First-principles data

Formula; Space group; System; Functional; Remark; Volume [Å³/atom]; experiment
cubic Ba2AuP; Fm-3m, cubic; -; DFT-r2SCAN; -; 31; -
cubic Ba6ZrO8; Fm-3m, cubic; -; rigid-ion Morse (force field); -; 21; -
tetragonal Ti2Pt2SnSi; P-4m2, tetragonal; -; TM; -; 18; -
Al2Sn2Se3S; Fmm2; -4.5% uniaxial strain along [010]; OFR2; -; 24; -
TiN; -; -2% biaxial strain in the (111) plane; DFT-PBEsol; -; 9; unstrained TiN (Fm-3m): volume 9.49 Å³/atom (diffraction)
orthorhombic Ag2PdF3Br; Amm2, orthorhombic; -; vdW-DF-cx; -; 17; -
orthorhombic Mg3RhGa2; Immm, orthorhombic; -1% uniaxial strain along [100]; r2SCAN+SOC; -; 18; -
NaMgTlF4; I4mm; -; mBEEF; -; 16; -
tetragonal In4AsPBi2; I-4, tetragonal; +1.5% biaxial strain in the (001) plane; DFT-r2SCAN; -; 33; -
rhombohedral CaCoF6; R-3m, rhombohedral; -; DFT-PBEsol; doubtful; 11; -
monoclinic Sr2CuPbTe4; P2/m, monoclinic; -; optPBE-vdW; -; 35; -
kesterite Cu2ZnSnSe4; -; at 3 GPa; r2SCAN+rVV10; -; 22; Cu2ZnSnSe4 (I-42m) at ambient pressure: volume 22.93 Å³/atom (diffraction)
Mg8SeSTe6; Pm; +2% uniaxial strain along [010]; r2SCAN+D3(BJ); -; 31; -
rhombohedral Ge9C; R3m, rhombohedral; -; SevenNet-l3i5 (machine-learned potential); -; 21; -
CaSn2S3; I4/mmm; -; rev-vdW-DF2; -; 25; -
hexagonal Al5C3N; P6_3mc, hexagonal; -; PET-MAD-S 1.6 (machine-learned potential); -; 11; volume 11.22 Å³/atom (diffraction)
rhombohedral La3MoO6; R-3, rhombohedral; -; DFT-PBEsol; not the ground state; 16; -
triclinic P4SeS; P-1, triclinic; -; PET-MAD-S 1.6+D3(BJ) (machine-learned potential); -; 20; -
monoclinic Sc2InAlN4; C2/m, monoclinic; -; PET-MAD-S 1.6 (machine-learned potential); -; 11; -
hexagonal CuAl; P6/mmm, hexagonal; -; MACE-MPA-0 (machine-learned potential); -; 16; CuAl (C2/m): volume 14.03 Å³/atom (diffraction)
tetragonal AgHg2GaS4; I-42m, tetragonal; +1% biaxial strain in the (001) plane; HISS+SOC; -; 23; -
CdSiP2 chalcopyrite; -; +2.4% uniaxial strain along [110]; DFT-r2SCAN; -; 21; -
orthorhombic Ti3Mo; Immm, orthorhombic; -; PET-MAD-S 1.6 (machine-learned potential); -; 17; -
trigonal Sc3N2; P-3m1, trigonal; +0.5% biaxial strain in the (0001) plane; PET-OMat-S (machine-learned potential); -; 14; -